PET-OMat-S (machine-learned potential) run on YScIn2N4 (space group Fmmm) finished: volume = 13.1 Å³ per atom
DFT (PBEsol) run on Ti2CoCu (space group P4/mmm), (100) in-plane biaxial strain of -0.5% finished: volume = 13.3 Å³ per atom
DFT (PBEsol) run on Ge2In2STe4 (space group Cm), at 2 GPa finished: volume = 25.9 Å³ per atom
PBE+D3(BJ) run on rutile MnO2 (remark: not the ground state) finished: volume = 9.4 Å³ per atom [observed: volume = 9.26 Å³/atom (diffraction)]
PET-OMat-S (machine-learned potential) run on TiAg3Al8 (space group C222) finished: volume = 18.4 Å³ per atom
MACE-MPA-0 (machine-learned potential) run on AlP (space group P-6m2) finished: volume = 16.4 Å³ per atom
DFT-LDA run on MoSi2-type CuZr2 finished: volume = 18.1 Å³ per atom [observed: volume = 19.33 Å³/atom (diffraction)]
SevenNet-l3i5 (machine-learned potential) run on Cd2HgF6 (space group Immm), (100) in-plane biaxial strain of -2% finished: volume = 14.0 Å³ per atom
DFT (PBE) run on GaSc2AlN4 (space group I4/mmm), at 6 GPa finished: volume = 10.2 Å³ per atom
MACE-MPA-0 (machine-learned potential) run on RuCoPtAg (space group Pmmm), at 4.5 GPa finished: volume = 14.2 Å³ per atom
PET-OMAD-S (machine-learned potential) run on Sn3Si5C4Ge4 (space group P3m1), at 7.5 GPa finished: volume = 16.3 Å³ per atom
PBE+D3 run on trigonal Te finished: volume = 33.1 Å³ per atom [observed: volume = 33.77 Å³/atom (diffraction)]
SevenNet-l3i5 (machine-learned potential) run on CdPtF6 (space group R-3) finished: volume = 15.0 Å³ per atom [observed: volume = 13.82 Å³/atom (diffraction)]
SevenNet-0 (machine-learned potential) run on WMoN2 (space group Pmm2) finished: volume = 10.4 Å³ per atom
PBE+U run on SbNi6PO12 (space group F-43m) finished: volume = 10.4 Å³ per atom
revPBE run on Li2PbO2 (space group C2/c) finished: volume = 16.1 Å³ per atom
DFT (PBEsol) run on MnHg2Ga2 (space group Fmmm) (remark: not the ground state) finished: volume = 19.8 Å³ per atom
DFT (PBE) run on LiNbO3 (space group C2/m), (010) in-plane biaxial strain of -2.25% finished: volume = 12.2 Å³ per atom [observed: unstrained LiNbO3 (R3c): volume = 10.62 Å³/atom (293 K, diffraction)]
PBE+U run on FeNiSi2O6 (space group C2/c) finished: volume = 10.8 Å³ per atom
PET-MAD-S 1.6 (machine-learned potential) run on cubic perovskite PbSnO3 finished: volume = 13.6 Å³ per atom [observed: PbSnO3 (Fd-3m): volume = 15.39 Å³/atom (diffraction)]
DFT (PBE) run on Sn2GeSiO8 (space group P2/m), (001) in-plane biaxial strain of +1.5% finished: volume = 10.8 Å³ per atom
PET-MAD-S 1.6 (machine-learned potential) run on Ga3NP2 (space group P3m1) finished: volume = 17.1 Å³ per atom
DFT (PBE) run on delafossite CuScO2 (space group R-3m) finished: volume = 13.1 Å³ per atom [observed: volume = 12.75 Å³/atom (diffraction)]
EAM (force field) run on CoNi2Cu (space group P2/m), ε_[010] = -1.6%, uniaxial finished: volume = 11.1 Å³ per atom
DFT (PBEsol) run on cubic Laves phase Au2Pb, (001) in-plane biaxial strain of -2% finished: volume = 20.7 Å³ per atom [observed: unstrained Au2Pb (Fd-3m): volume = 20.75 Å³/atom (diffraction)]
WC run on cubic SrZrO3 (space group Pm-3m) finished: volume = 14.2 Å³ per atom [observed: SrZrO3 (Pnma): volume = 13.79 Å³/atom (diffraction)]
GFN1-xTB (tight binding) run on Pb8SSe7 (space group Amm2), ε_[100] = +2%, uniaxial finished: volume = 26.4 Å³ per atom
PET-MAD-S 1.6 (machine-learned potential) run on fluorite-type BaBr2 finished: volume = 38.4 Å³ per atom [observed: BaBr2 (Pnma): volume = 33.90 Å³/atom (diffraction)]
DFT (PBE) run on argutite (GeO2), relaxed from the rutile structure finished: volume = 9.6 Å³ per atom [observed: volume = 9.23 Å³/atom (diffraction)]
r2SCAN+rVV10 run on BAs (space group P6_3/mmc), (0001) in-plane biaxial strain of +0.5% finished: volume = 18.6 Å³ per atom [observed: unstrained BAs (F-43m): volume = 13.63 Å³/atom (diffraction)]
DFT (PBE) run on SnGeSiO6 (space group P2) finished: volume = 17.7 Å³ per atom
MACE-MPA-0 (machine-learned potential) run on MgLaYO4 (space group I4mm) finished: volume = 13.1 Å³ per atom